[DFT-PBEsol] BiF₃ (P6₃/mmc, no. 194), external pressure of 2.5 GPa: mean atomic volume = 13 Å3/atom; vs measured: BiF3 (Fm-3m) at ambient pressure: volume 12.09 Å³/atom (295 K, diffraction)
[DFT-r2SCAN] AlAs₂In₃Sb₂ (Amm2, no. 38): mean atomic volume = 30 Å3/atom
[DFT (LDA)] AgIn₂Pt₃ (P4/mmm, no. 123): mean atomic volume = 16 Å3/atom
[HSE06+D3(BJ)] C6H14O5 (C2): mean atomic volume = 8 Å3/atom; vs measured: volume 7.92 Å³/atom (296 K, diffraction)
[DFT (LDA)] AlPt₇ (Fm3̄m, no. 225): mean atomic volume = 15 Å3/atom
[DFT (LDA)] Ga₄Mn (Im3̄m, no. 229) (remark: not the ground state): mean atomic volume = 16 Å3/atom
[DFT-PBEsol] RhAg7 (Fm-3m): mean atomic volume = 16 Å3/atom
[DFT-PBEsol] AgCo₂Ir₂Ni (Amm2, no. 38), parallel spin configuration: mean atomic volume = 13 Å3/atom